Within GGA-PBEsol, zabuyelite (lithium carbonate) [No. 15] ((001) biaxial strain, ε∥ = +2.4%, ε⊥ = 0) is found to have a calculated energy band gap of 4.97 eV. Experiment gives unstrained Li2CO3 (C2/c) an optical gap of 7.5 eV (roughly, between 7.1 and 7.6 eV by the onset's assumed shape, at 295 K, by reflection electron energy loss spectroscopy).
SnSi3C4 [No. 215] (ε = +1% along [111], all other strain components zero) was studied in PET-MAD-S 1.6 (machine-learned potential), where its energy relative to the unstrained structure equals 1.651 meV atom⁻¹ and its uniaxial normal stress (compression negative) equals 4.519 GPa.
InSc3N4 [No. 139] (-1% equibiaxial strain in (001)) was studied in GGA-PBEsol, where its energy relative to the unstrained structure equals 3.101 meV atom⁻¹ and its mean in-plane stress (negative in compression) equals -4.334 GPa.
PX-phase lead titanate was studied in GGA-PBEsol, where its electron effective mass equals 1.09 m₀.
Within GGA-PBE, PbZr2SiO8 [No. 82] is found to have a density of 6.669 g cm⁻³, an average nearest-neighbor distance ⟨dNN⟩ of 1.911 angstrom, a cell parameter a of 5.033 angstrom, a c-axis length of 10.73 angstrom and an average distance from the Pb site to its 4 nearest neighbors of 2.101 angstrom.
body-centered cubic magnesium was studied in DFT-LDA, where its average DOS within approximately ±0.2 eV of the Fermi level equals 0.415 states/eV per atom, its relative total energy (R-3m phase taken as zero) equals 25.95 meV atom⁻¹, its GH equals 12.72 GPa, its modulus of elasticity (Hill average) equals 34.61 GPa and its polycrystalline Poisson's ratio ν (Hill average) equals 0.361. In experiments on Mg (P63/mmc), the shear modulus is 16.5 GPa (298 K). In experiments on Mg (hcp, P63/mmc), the Young's modulus is 45 GPa (298 K) and the Poisson's ratio is 0.28.
SnZrBa2O6 [No. 123] (-2.4% equibiaxial strain in (001)) was studied in GGA-PBEsol, where its atomic volume equals 13.8 Å³/atom.
ZnMgO2 [No. 156] (-1.5% equibiaxial strain in (0001)) was studied in GW (G0W0@PBE), where its calculated min. direct gap equals 3.438 eV. Experimentally, ZnMgO2 (alloy, P63mc) has a band gap of 4.5 eV (film).
Within GGA-PBE, NiRuHf2 [No. 123] is found to have a cell parameter a of 3.203 angstrom, a c-axis length of 6.461 angstrom, a density of 12.95 g cm⁻³ and an average nearest-neighbor distance ⟨dNN⟩ of 2.775 angstrom.
Within PBE+U, Tb2CrMnO6 [P21/c] is found to have an atomic volume of 11.6 Å³/atom.
Within HSE06+D3(BJ), GaInS3 [No. 194] is found to have a calculated energy band gap of 0.69 eV. As measured, GaInS3 (P61) has a band gap of 2.73 eV (imaging spectroscopic ellipsometry).
Within WC, FeB-type thorium monosilicide is found to have an average DOS within approximately ±0.2 eV of the Fermi level of 0.711 states/eV per atom.
MoWS2Se2 [No. 6] ((001) biaxial strain, ε∥ = +3%, ε⊥ = 0) was studied in PBE0@PBE, where its calculated min. direct gap equals 2.272 eV. In the lab, MoWS2Se2 (alloy, P63/mmc) shows an optical gap of 1.74 eV (nanostructure, UV-Vis absorbance).
Within MACE-MPA-0+D3(BJ) (machine-learned potential), RbInZr2O6 [I-42m] (at 2 GPa) (remark: without LO-TO splitting) is found to have a highest Γ-point phonon frequency of 756 cm⁻¹.
oxyvanite (trivanadium pentoxide) (-3% equibiaxial strain in (001)) was studied in GGA-PBEsol, where its magnetic moment per atom equals 0.55 Bohr magnetons per atom.
Within vdW-DF-C09, 2H-niobium ditelluride [No. 194] is found to have an elastic constant C33 of 73.80 GPa, an elastic constant C44 of 18.06 GPa and a polycrystalline Poisson's ratio ν (Hill average) of 0.267.